Task: estimate the GFN1-xTB (tight binding) result for InAl₂P₃ [#36] ((001) biaxial strain, ε = -1.5%).
Answer: V/N 22.5 Å³/atom

Q: What does vdW-DF-cx give for a sheet of TiZrBi2Br2?
A: The spin polarisation in the vicinity of the Fermi level is 9.91 % and the maximum local spin moment is 0.359 μ_B.

As measured, SiC (β, cubic, F-43m) has a formation enthalpy of -65 kJ/mol (298 K).
Task: estimate the PBE result for SiC [#51].
Answer: E_form 0.50 eV atom⁻¹

Task: estimate the PET-OMat-S (machine-learned potential) result for CuMn₂BiSe₄ [#8].
Answer: bulk modulus B_0 46 GPa

Q: What does PBE give for MgGa2O4 [R3m]?
A: The V/N is 10.7 Å³/atom.

Task: estimate the SevenNet-l3i5 (machine-learned potential) result for YLu₂AlN₄ [#160].
Answer: elastic stiffness constant C44 105.3 GPa, ν_H 0.283, longitudinal acoustic velocity (polycrystalline average) 5.889 km s⁻¹, transverse wave speed c_T in a polycrystalline solid 3.242 km s⁻¹ and Debye characteristic temperature from elastic data 463.1 K

Task: estimate the r²SCAN result for CoSb₃ skutterudite (under uniaxial strain of +0.5% in the [111] direction).
Answer: energy relative to the unstrained structure 0.247 meV atom⁻¹ and uniaxial stress (tension positive) 0.722 GPa

Measurements on PtNi (P4/mmm) find a formation enthalpy of -19 kJ/mol (298 K, calorimetry).
Task: estimate the SevenNet-l3i5 (machine-learned potential) result for PtNi [#164].
Answer: E_form 0.10 eV atom⁻¹

Experiment gives RbNiCl3 (P63/mmc) an ordered moment of 1.2 μB (for Ni, neutron diffraction).
Task: estimate the PBEsol result for hexagonal perovskite RbNiCl₃.
Answer: maximum local spin moment 1.423 μ_B

Task: estimate the PET-OMAD-S (machine-learned potential) result for TaNbN [#156] (remark: without LO-TO splitting).
Answer: maximum zone-center phonon frequency (no LO-TO splitting) 570 1/cm

Task: estimate the r2SCAN+rVV10 result for PbZnSe2 [P3m1] (on the lattice of PbZnS2).
Answer: theoretical minimum direct band gap 1.051 eV

Q: What does SevenNet-0+D3(BJ) (machine-learned potential) give for CdTaSbO₆ [#216]?
A: The E_form is -1.83 eV atom⁻¹.

Measurements on ZrO2 (Pca21) find a volume of 11.28 Å³/atom (diffraction).
Q: What does PET-OMat-S (machine-learned potential) give for ferroelectric orthorhombic ZrO₂?
A: The V/N is 11.6 Å³/atom.

Q: What does PBEsol give for Ti₂Sn₃O₁₀ [#113]?
A: The theoretical bandgap energy is 1.42 eV.

Task: estimate the PBE+D3(BJ) result for Mo2Re2S5Se3 [Cm] (+3.6% biaxial strain in the (100) plane).
Answer: distance from selenium to the furthest atom in its first coordination sphere 2.555 Å and lattice strain Δd/d_0 of the (100) planes -2.128 %

Experiment gives unstrained RuSi (P213) a band gap of 0.31 eV (activated resistivity).
Q: What does PBEsol give for FeSi-type RuSi [P213] (+1.5% biaxial strain in the (001) plane) (remark: doubtful: the gap is so narrow that the bands may be crossed or inverted)?
A: The theoretical bandgap energy is 0.11 eV.

Task: estimate the PET-OMat-S (machine-learned potential) result for HgZn₂STe₂ [#156].
Answer: bulk modulus B_0 43 GPa

Q: What does r²SCAN give for Li₂GeS₃ [#36]?
A: The V/N is 20.3 Å³/atom.

Q: What does PBEsol give for Ag5FCl4 [I4/mmm] (+3% biaxial strain in the (100) plane)?
A: The V/N is 20.8 Å³/atom.

Q: What does PBE give for TiV₂WN₄ [#25] ((001) biaxial strain, ε = +0.8%)?
A: The N(E) within ~0.2 eV of E_F is 0.140 states/eV per atom, the energy relative to the unstrained structure is 2.724 meV atom⁻¹ and the average in-plane stress (σ_xx + σ_yy)/2 (tensile > 0) is 5.980 GPa.

Task: estimate the PBEsol result for Ti₂NbN₃ [#139].
Answer: N(E) within ~0.2 eV of E_F 0.420 states/eV per atom

In the lab, NaBr (NaCl structure, Fm-3m) at ambient pressure shows a band gap of 7.5 eV (approximate value).
Task: estimate the GW (G0W0@PBE) result for rock salt NaBr (at p = 6 GPa).
Answer: theoretical minimum direct band gap 7.040 eV

Q: What does PBE give for brookite TiO₂ ((100) biaxial strain, ε = +3%)?
A: The energy relative to the unstrained structure is 15.54 meV atom⁻¹ and the average in-plane stress (σ_xx + σ_yy)/2 (tensile > 0) is 7.146 GPa.

Task: estimate the PBEsol result for Li₂BiNbO₆ [#225] (with the lattice vectors of Li₂TaNbO₆).
Answer: average electron effective mass 0.29 m_0

Q: What does PBE give for HfSiC₂ [#160] (under uniaxial strain of +1% in the [1-100] direction)?
A: The mean transverse normal strain is -0.216 %.

Task: estimate the PBEsol result for wurtzite InN [#186] (under uniaxial strain of +1.5% in the [1-100] direction).
Answer: energy relative to the unstrained structure 1.513 meV atom⁻¹ and uniaxial stress (tension positive) 2.297 GPa

Q: What does PBE+D3(BJ) give for SnSeTe [#156] (under uniaxial strain of -2.25% in the [1-100] direction)?
A: The N(E) within ~0.2 eV of E_F is 0.503 states/eV per atom, the ⟨v_F⟩ is 6.576 10⁵ m/s, the energy relative to the unstrained structure is 2.013 meV atom⁻¹ and the uniaxial stress (tension positive) is -0.953 GPa.

Task: estimate the PBEsol result for ordered W₀.₂₅Mo₀.₇₅ [#10] ((001) biaxial strain, ε = +1.5%).
Answer: distance from molybdenum to the furthest atom in its first coordination sphere 2.761 Å and lattice strain Δd/d_0 of the (001) planes -1.280 %

Q: What does PBEsol give for Ba2SrTi3O9 [P4mm] (-1.5% biaxial strain in the (100) plane)?
A: The energy relative to the unstrained structure is 5.097 meV atom⁻¹ and the average in-plane stress (σ_xx + σ_yy)/2 (tensile > 0) is -4.459 GPa.

Task: estimate the PBE result for ordered MgZr₀.₅Ti₀.₅S₃ [#146].
Answer: V/N 20.4 Å³/atom

Q: What does SevenNet-0 (machine-learned potential) give for ordered W₀.₅Mo₀.₅N [#25]?
A: The V/N is 10.4 Å³/atom.

In experiments on BaAlGe (P-6m2), a = 4.351, c = 5.14 Å (experimental lattice constant quoted from Evans et al.).
Q: What does r²SCAN give for BaAlGe [#187]?
A: The unit-cell parameter a is 4.348 Å, the lattice parameter c is 5.209 Å, the density is 4.613 g cm⁻³ and the mean NN distance is 2.879 Å.